Computed values

As measured, Ge (Fd-3m) has a shear modulus of 54.5 GPa (isotropic aggregate from single-crystal elastic constants) and a Young's modulus of 131.7 GPa (298 K). According to Tersoff (force field), hexagonal-diamond Ge (#194) has a G_VRH of 58.08 GPa, a Hill Young's modulus EH of 138.8 GPa, a single-crystal elastic constant C11 of 156.7 GPa, a single-crystal elastic constant C12 of 39.42 GPa, a single-crystal elastic constant C13 of 31.26 GPa and a single-crystal elastic constant C33 of 164.9 GPa. At the DFT-PBEsol level, SnHg3Se2Te2 (#35) shows a G_VRH of 10.30 GPa, a Hill Young's modulus EH of 27.65 GPa, a ν (Hill average) of 0.342, a vL (polycrystal) of 2.357 km s⁻¹, an isotropic aggregate VS of 1.155 km s⁻¹ and a Debye temperature from elastic wave velocities of 123.7 K. At the MACE-MPA-0 (machine-learned potential) level, UFe2P2 (#129) shows a G_VRH of 71.89 GPa, a Hill Young's modulus EH of 189.5 GPa, a single-crystal elastic constant C11 of 275.5 GPa, a single-crystal elastic constant C12 of 103.1 GPa, a single-crystal elastic constant C13 of 130.0 GPa and a single-crystal elastic constant C33 of 286.7 GPa. At the PET-OMat-S (machine-learned potential) level, HfWSi (P-62m) shows a G_VRH of 94.43 GPa, a Hill Young's modulus EH of 243.3 GPa, a single-crystal elastic constant C11 of 322.2 GPa, a single-crystal elastic constant C12 of 135.1 GPa, a single-crystal elastic constant C13 of 144.9 GPa and a single-crystal elastic constant C33 of 243.6 GPa. According to PET-MAD-S 1.6 (machine-learned potential), In3AlGa2P3Sb3 (P31c) has a G_VRH of 29.93 GPa, a Hill Young's modulus EH of 76.24 GPa, a largest normal-mode wavenumber at the simulation cell's Brillouin-zone center of 410.6 1/cm, an energy relative to the P31m ordering with 67% unlike pairs of 0.000 meV per atom, a ν (Hill average) of 0.274 and a Vickers hardness HV from an empirical formula of 4.519 GPa. At the DFT-PBEsol level, BaAg2Ga3 (#191) shows a G_VRH of 32.24 GPa, a Hill Young's modulus EH of 83.17 GPa, a single-crystal elastic constant C11 of 97.78 GPa, a single-crystal elastic constant C12 of 48.24 GPa, a single-crystal elastic constant C13 of 41.69 GPa and a single-crystal elastic constant C33 of 140.1 GPa. At the MACE-MPA-0 (machine-learned potential) level, Nb15Sn (Pm-3m) shows a G_VRH of 24.74 GPa, a Hill Young's modulus EH of 70.83 GPa, a single-crystal elastic constant C11 of 249.9 GPa, a single-crystal elastic constant C12 of 132.8 GPa, a single-crystal elastic constant C44 of 12.67 GPa and a ν (Hill average) of 0.431. At the SevenNet-l3i5 (machine-learned potential) level, HfVCSi (#160) shows a G_VRH of 74.28 GPa, a Hill Young's modulus EH of 198.2 GPa, a single-crystal elastic constant C11 of 291.9 GPa, a single-crystal elastic constant C12 of 144.3 GPa, a single-crystal elastic constant C13 of 152.5 GPa and a single-crystal elastic constant C33 of 312.8 GPa. According to MACE-MPA-0 (machine-learned potential), NiIn5 (#51) has a G_VRH of 12.04 GPa, a Hill Young's modulus EH of 33.37 GPa, a ν (Hill average) of 0.385, a vL (polycrystal) of 2.918 km s⁻¹, an isotropic aggregate VS of 1.261 km s⁻¹ and a Debye temperature from elastic wave velocities of 148.9 K. According to PET-OMAD-S+D3(BJ) (machine-learned potential), Zr2N2BrI (#25) has a G_VRH of 31.80 GPa, a Hill Young's modulus EH of 78.46 GPa and a ν (Hill average) of 0.234. According to PET-OMat-S+D3(BJ) (machine-learned potential), In4C2SSe (#82) has a G_VRH of 35.56 GPa, a Hill Young's modulus EH of 92.38 GPa, a single-crystal elastic constant C11 of 110.4 GPa, a single-crystal elastic constant C12 of 60.68 GPa, a single-crystal elastic constant C13 of 61.23 GPa and a single-crystal elastic constant C33 of 101.9 GPa. According to vdW-DF2, KInBiH (#156) has a G_VRH of 9.83 GPa, a Hill Young's modulus EH of 24.64 GPa, a single-crystal elastic constant C11 of 41.43 GPa, a single-crystal elastic constant C12 of 15.62 GPa, a single-crystal elastic constant C13 of 8.39 GPa and a single-crystal elastic constant C33 of 18.05 GPa. When NbP (I41md) is measured, the C11 is 350 GPa (tetragonal non-centrosymmetric, single crystal, 77 K, ultrasound pulse-echo) and the C33 is 280 GPa (tetragonal, 1.8 K, ultrasound pulse-echo with density). According to DFT-r2SCAN, NbP (I41md) has a G_VRH of 114.0 GPa, a Hill Young's modulus EH of 286.2 GPa, a single-crystal elastic constant C11 of 343.3 GPa, a single-crystal elastic constant C12 of 152.3 GPa, a single-crystal elastic constant C13 of 125.8 GPa and a single-crystal elastic constant C33 of 277.8 GPa. According to PET-OMat-S (machine-learned potential), PbZnSe2 (P4/mmm) has a G_VRH of 24.82 GPa, a Hill Young's modulus EH of 63.81 GPa, a single-crystal elastic constant C11 of 81.45 GPa, a single-crystal elastic constant C12 of 45.76 GPa, a single-crystal elastic constant C13 of 21.16 GPa and a single-crystal elastic constant C33 of 107.2 GPa. At the PET-OMat-S (machine-learned potential) level, Mg2RhAl3 (#166) (under 10 GPa pressure) shows a G_VRH of 75.98 GPa, a Hill Young's modulus EH of 192.7 GPa, a single-crystal elastic constant C11 of 225.2 GPa, a single-crystal elastic constant C12 of 83.38 GPa, a single-crystal elastic constant C13 of 85.38 GPa and a single-crystal elastic constant C33 of 297.6 GPa. At the PET-OMat-S (machine-learned potential) level, Li3MgRh4Zn4 (#8) shows a G_VRH of 38.52 GPa, a Hill Young's modulus EH of 102.2 GPa, a ν (Hill average) of 0.327, a vL (polycrystal) of 4.579 km s⁻¹, an isotropic aggregate VS of 2.320 km s⁻¹ and a Debye temperature from elastic wave velocities of 322.1 K. According to PET-MAD-S 1.6 (machine-learned potential), B5N3PAs (Imm2) has a G_VRH of 184.7 GPa, a Hill Young's modulus EH of 442.6 GPa, a ν (Hill average) of 0.198, a Vickers hardness HV from an empirical formula of 27.88 GPa, a vL (polycrystal) of 11.00 km s⁻¹ and an isotropic aggregate VS of 6.746 km s⁻¹. According to SevenNet-0 (machine-learned potential), Ga2Si2S7 (C2/m) has a G_VRH of 18.51 GPa, a Hill Young's modulus EH of 47.53 GPa, a ν (Hill average) of 0.283, a vL (polycrystal) of 4.676 km s⁻¹, an isotropic aggregate VS of 2.570 km s⁻¹ and a Debye temperature from elastic wave velocities of 301.6 K. According to DFT-r2SCAN, LuI3O9 (#14) has a G_VRH of 25.55 GPa, a Hill Young's modulus EH of 58.37 GPa, a ν (Hill average) of 0.142, a vL (polycrystal) of 3.229 km s⁻¹ and an isotropic aggregate VS of 2.085 km s⁻¹. According to PET-MAD-S 1.6 (machine-learned potential), Al6N3As2P (Cm) has a G_VRH of 67.35 GPa, a Hill Young's modulus EH of 171.1 GPa, a ν (Hill average) of 0.270, a Vickers hardness HV from an empirical formula of 10.17 GPa, a vL (polycrystal) of 7.836 km s⁻¹ and an isotropic aggregate VS of 4.398 km s⁻¹. According to MACE-MPA-0 (machine-learned potential), MnNi2Li (#225) (in the MnPd2Li lattice) has a G_VRH of 24.45 GPa, a Hill Young's modulus EH of 60.06 GPa, a single-crystal elastic constant C11 of 46.69 GPa, a single-crystal elastic constant C12 of 31.97 GPa, a single-crystal elastic constant C44 of 51.35 GPa and a ν (Hill average) of 0.229. At the MACE-MPA-0 (machine-learned potential) level, Mn5Tl2Al (#139) (remark: not the ground state; doubtful: it relaxed to a cell whose proportions differ from the given one's by over 8%) shows a G_VRH of 33.78 GPa, a Hill Young's modulus EH of 89.12 GPa, a single-crystal elastic constant C11 of 128.6 GPa, a single-crystal elastic constant C12 of 36.29 GPa, a single-crystal elastic constant C13 of 76.27 GPa and a single-crystal elastic constant C33 of 110.8 GPa. At the PET-OMat-S (machine-learned potential) level, La3FeIn (#221) shows a G_VRH of 9.99 GPa, a Hill Young's modulus EH of 27.52 GPa, a single-crystal elastic constant C11 of 47.39 GPa, a single-crystal elastic constant C12 of 32.35 GPa, a single-crystal elastic constant C44 of 12.08 GPa and a ν (Hill average) of 0.377. At the GAM level, In4Ga2Sb3As3 (#115) shows a G_VRH of 23.96 GPa, a Hill Young's modulus EH of 59.09 GPa, a single-crystal elastic constant C11 of 71.75 GPa, a single-crystal elastic constant C12 of 12.97 GPa, a single-crystal elastic constant C13 of 25.40 GPa and a single-crystal elastic constant C33 of 60.85 GPa. At the SevenNet-l3i5 (machine-learned potential) level, Y3FeMg5 (#189) (remark: not the ground state; doubtful: it relaxed to a cell whose proportions differ from the given one's by over 8%) shows a G_VRH of 17.30 GPa, a Hill Young's modulus EH of 46.07 GPa, a single-crystal elastic constant C11 of 63.75 GPa, a single-crystal elastic constant C12 of 33.41 GPa, a single-crystal elastic constant C13 of 38.71 GPa and a single-crystal elastic constant C33 of 61.44 GPa. According to PET-OMat-S (machine-learned potential), LiTiIrSn (#216) (in the LiHfIrSn lattice) has a G_VRH of 50.26 GPa, a Hill Young's modulus EH of 130.2 GPa, a single-crystal elastic constant C11 of 151.3 GPa, a single-crystal elastic constant C12 of 83.74 GPa, a single-crystal elastic constant C44 of 65.58 GPa and a ν (Hill average) of 0.296. According to PET-OMAD-S (machine-learned potential), NaCuSe (P63/mmc) has a G_VRH of 21.85 GPa, a Hill Young's modulus EH of 55.80 GPa, a single-crystal elastic constant C11 of 122.9 GPa, a single-crystal elastic constant C12 of 58.34 GPa, a single-crystal elastic constant C13 of 15.40 GPa and a single-crystal elastic constant C33 of 36.97 GPa. At the PET-OMat-S (machine-learned potential) level, Sc3IrZn2 (#139) (I4/mmm site ordering, fraction of unlike pairs = 67%) shows a G_VRH of 43.77 GPa, a Hill Young's modulus EH of 114.0 GPa, a largest normal-mode wavenumber at the simulation cell's Brillouin-zone center of 257.3 1/cm, an energy relative to the P4/mmm ordering of -14.88 meV per atom, a ν (Hill average) of 0.303 and a vL (polycrystal) of 4.687 km s⁻¹. At the DFT-r2SCAN level, SnSiO4 (#65) shows a G_VRH of 140.7 GPa, a Hill Young's modulus EH of 357.5 GPa, a ν (Hill average) of 0.270, a vL (polycrystal) of 8.689 km s⁻¹ and an isotropic aggregate VS of 4.874 km s⁻¹. According to MACE-MPA-0 (machine-learned potential), Nb2TiO6 (#15) has a G_VRH of 51.63 GPa, a Hill Young's modulus EH of 139.5 GPa, a ν (Hill average) of 0.351, a vL (polycrystal) of 6.500 km s⁻¹, an isotropic aggregate VS of 3.115 km s⁻¹ and a Debye temperature from elastic wave velocities of 462.9 K. According to GFN1-xTB (tight binding), SnGe8Si3 (#156) has a G_VRH of 27.56 GPa, a Hill Young's modulus EH of 72.96 GPa, a single-crystal elastic constant C11 of 106.1 GPa, a single-crystal elastic constant C12 of 54.20 GPa, a single-crystal elastic constant C13 of 42.80 GPa and a single-crystal elastic constant C33 of 129.8 GPa. According to MACE-MPA-0 (machine-learned potential), MgHg4Se2Te3 (R3m) has a G_VRH of 13.94 GPa, a Hill Young's modulus EH of 37.17 GPa, a single-crystal elastic constant C11 of 62.19 GPa, a single-crystal elastic constant C12 of 29.36 GPa, a single-crystal elastic constant C13 of 22.05 GPa and a single-crystal elastic constant C33 of 62.51 GPa.